Simulation summary

Calculations on Ta2NiH3 in Pna21 with DFT (r2SCAN) yield a bulk modulus of 224 GPa. Calculations on tetragonal Re3Be4B4 in I4/mmm, no. 139 with DFT (r2SCAN) yield a bulk modulus of 264 GPa. Calculations on ReRu in P-6m2 with DFT (r2SCAN) yield a bulk modulus of 370 GPa. Calculations on rhombohedral Nb7S9 in R3, no. 146 with r²SCAN+rVV10 yield a bulk modulus of 124 GPa. With r²SCAN+U, we obtain for hexagonal FeInO3 in P63mc, no. 186 a bulk modulus of 187 GPa. Calculations on orthorhombic HgMnS2 in Pna21, no. 33 with DFT (r2SCAN) yield a bulk modulus of 59 GPa. Calculations on MgCdAs8 in P-1 with r²SCAN+rVV10 yield a bulk modulus of 53 GPa. Calculations on Cs10Rb2TiPb5Sn3S4 in P21/m with r²SCAN+rVV10 yield a bulk modulus of 14 GPa. Calculations on tetragonal HgZnAs4 in P41, no. 76 with r²SCAN+rVV10 yield a bulk modulus of 58 GPa. With DFT (r2SCAN), we obtain for triclinic K2Nb3VO11 in P1, no. 1 a bulk modulus of 138 GPa. Calculations on tetragonal Co2SiPN4 in I-4, no. 82 with DFT (r2SCAN) yield a bulk modulus of 220 GPa. Calculations on B2 ScPt with DFT (r2SCAN) yield a bulk modulus of 151 GPa. When Fe3O4 (spinel, Fd-3m) is measured, the bulk modulus is 198 GPa (300 K, powder XRD equation of state). Calculations on tetragonal Fe3O4 in P41, no. 76 with r²SCAN+U yield a bulk modulus of 188 GPa. Calculations on monoclinic Al2Si2O7 in C2/m, no. 12 with DFT (r2SCAN) yield a bulk modulus of 195 GPa. Calculations on triclinic CsLaSn4S10 in P-1, no. 2 with r²SCAN+rVV10 yield a bulk modulus of 35 GPa. Calculations on orthorhombic NaGaH4 in Cmcm, no. 63 with DFT (r2SCAN) yield a bulk modulus of 16 GPa.